When Si (Fd-3m) is measured, the volume is 20.02 Å³/atom (300 K, diffraction). We ran optB88-vdW on hcp Si (space group P63/mmc) and found that its cell volume per atom is 15.6 Å³/atom. We ran DFT-r2SCAN on CsCl-type HgCa and found that its density of states within about 0.2 eV of the Fermi energy is 0.526 states/eV per atom, its ⟨vF⟩ is 8.702 10⁵ m/s, its modulus of rigidity (Hill average) is 23.74 GPa, its aggregate Young's modulus Y (VRH) is 59.96 GPa, its elastic modulus C11 is 63.64 GPa and its elastic modulus C12 is 31.42 GPa. In the lab, unstrained Tl2As2SnS6 (P-3) shows a = 6.706 Å (single crystal, 293 K, single-crystal X-ray diffraction). In the lab, unstrained Tl2As2SnS6 (erniggliite, P-3) shows a density of 5.24 g/cm³ (X-ray density). When erniggliite (Tl2As2SnS6) (-1.2% isotropic strain within the (0001) plane) is calculated with DFT-r2SCAN, the lattice parameter a is 6.634 angstrom, the length of lattice vector c is 7.377 angstrom, the density is 5.136 g cm⁻³, the mean nearest-neighbour (NN) spacing is 2.445 angstrom, the shortest S–X distance (X in the first shell) is 2.246 angstrom and the distance from sulfur to the furthest atom in its first coordination sphere is 2.246 angstrom. We ran DFT-PBE on CuLiO (space group I4/mmm, tetragonal) ([110], [001] shear strain component = +1.12%) and found that its calculated minimum direct energy gap is 1.754 eV. We ran DFT-r2SCAN on Cu2ClBr (space group P3m1, trigonal) and found that its electron band mass is 0.23 m_e. We ran DFT-r2SCAN on AlYLa2O6 (space group P-6m2, hexagonal) (remark: doubtful) and found that its hole effective mass (harmonic mean over directions) is 2.353 m_e. When a 2D sheet of TaHfSe4 (under an in-plane biaxial strain of +1%) is calculated with PET-OMat-S (machine-learned potential), the energy relative to the unstrained structure is 1.945 meV per atom and the mean normal membrane stress (tension positive) is 0.801 N/m. When Ti3SrBa2O9 (space group P3m1, trigonal) is calculated with MACE-MPA-0 (machine-learned potential), the ΔHf is -3.25 eV per atom.